AgAlSeTe (I212121) by DFT (PBEsol) → atomic volume 26.9 Å³ per atom
Cs2AgBiCl6 double perovskite by rev-vdW-DF2 → atomic volume 31.8 Å³ per atom; vs experiment: volume 31.43 Å³/atom (293 K, diffraction)